Calculated properties

DFT (r2SCAN) gives ordered In₀.₅Ga₀.₅Se in I222 ((001)-plane biaxial strain: +3.6%) a mean atomic volume of 27 Å^3/atom.
MACE-MPA-0 (machine-learned potential) gives AuCuSn₈ in C222 (-1% uniaxial deformation along [100]) a mean atomic volume of 25 Å^3/atom.
DFT-PBEsol gives simple cubic germanium a mean atomic volume of 19 Å^3/atom. Measurements on Ge (Fd-3m) find a volume of 22.64 Å³/atom (298 K, diffraction).
PET-OMat-S (machine-learned potential) gives GeSi₅C₆ in P3m1 a mean atomic volume of 11 Å^3/atom.